Calculated properties

GaIn$_6$P$_7$ in R3m by MACE-MPA-0 (machine-learned potential) -> bulk modulus 68 GPa
In$_6$IrO$_8$Si$_2$ in Fm-3m by DFT (PBE) -> density 6.800 g/cm³, mean distance to the nearest neighbour 1.988 Å, lattice constant a 10.13 Å, mean distance from the Si site to its 4 nearest neighbours 1.680 Å
MoP$_4$TaV$_2$ in P-6m2 by r²SCAN+rVV10 (remark: doubtful: it includes the strain energy of another functional's geometry) -> energy of formation -0.86 eV per atom
rock-salt indium mononitride, at 3 GPa by DFT (PBEsol) -> volume 12.3 Å³ per atom [experiment: InN (P63mc) at ambient pressure: volume 15.39 Å³/atom (diffraction)]
rutile tin(IV) oxide in P4$_2$/mnm, +0.75% [100] uniaxial strain by rigid-ion Morse (force field) (remark: without LO-TO splitting) -> top optical phonon 853 cm⁻¹ [experiment: unstrained SnO2 (rutile, P42/mnm): highest zone-centre phonon 782 cm⁻¹ (single crystal, B2g)]
CsI$_6$RbSn in F-43m by PET-OMat-S (machine-learned potential) -> volume 47.7 Å³ per atom
MnAl2Te4 in Fmm2, -2.4% biaxial strain in the (001) plane, other dimensions held by DFT (PBE) -> largest spin moment on one atom 4.549 μB
trigonal CoPtNiSi₆ in P3m1, trigonal by MACE-MPA-0 (machine-learned potential) (remark: without LO-TO splitting) -> top optical phonon 363 cm⁻¹
LaLiP$_2$Pb in Pmmm by WC -> density of states within about 0.2 eV of the Fermi level 0.286 states/eV per atom
BaNaZn2Ge2 in P-6m2 by DFT (PBE) -> density of states within about 0.2 eV of the Fermi level 0.464 states/eV per atom
ordered In$_{0.5}$Ga$_{1.5}$O$_3$ in Cm, -2% [100] uniaxial strain by vdW-DF2 -> volume 12.6 Å³ per atom
MoN$_2$Zr in P-6m2, at 7.5 GPa by DFT (PBE) -> density of states within about 0.2 eV of the Fermi level 0.545 states/eV per atom
CrI$_2$ (chromous iodide) in P2$_1$ by vdW-DF-C09 -> calculated band gap 0.23 eV
C$_8$HfSi$_7$ in P3m1 by DFT (LDA) -> energy of formation -0.18 eV per atom
MoSTe$_3$W in P3m1, (0001) in-plane biaxial strain of +2.4% by rev-vdW-DF2 -> lattice constant a 3.523 Å, lattice constant c 13.44 Å, density 7.986 g/cm³, mean distance to the nearest neighbour 2.651 Å, shortest distance from Mo to its first shell of neighbours 2.479 Å, longest distance from Mo to its first shell of neighbours 2.748 Å
O$_2$PbSn in P4mm by DFT (LDA) (remark: doubtful: it includes the strain energy of another functional's geometry) -> energy of formation -1.43 eV per atom
AlBNAs in R3m, -1.5% biaxial strain in the (10-10) plane by DFT (PBEsol) (remark: without LO-TO splitting) -> top optical phonon 887 cm⁻¹
GeZr2SnO8 in Amm2 by MACE-MPA-0 (machine-learned potential) -> energy of formation -2.50 eV per atom
NbSe$_3$Te$_5$W$_3$ in Pm by r²SCAN+rVV10 -> density of states within about 0.4 eV of the Fermi level 0.301 states/eV per atom
Co$_3$Pt$_2$Re$_3$ in Amm2 by DFT (LDA) (remark: doubtful: it includes the strain energy of another functional's geometry) -> energy of formation -0.04 eV per atom
rock-salt cadmium monosulfide in Fm-3m by optB88-vdW -> energy relative to the wurtzite structure 73.55 meV/atom
CdSe (cadmium(II) selenide) in F-43m, with the lattice vectors of CdS by DFT (PBEsol) -> mean distance to the nearest neighbour 2.523 Å, mean distance from the Se site to its 4 nearest neighbours 2.523 Å
CoNiSi$_3$V in R3m, ε = +3.6% along [0001], all other strain components zero by DFT (PBEsol) -> density of states within about 0.4 eV of the Fermi level 0.540 states/eV per atom, energy relative to the unstrained cell 16.18 meV/atom, uniaxial stress, positive in tension 10.60 GPa
N$_8$Si$_5$Zr in I-4, +0.8% [100] uniaxial strain by GFN1-xTB (tight binding) -> volume 11.0 Å³ per atom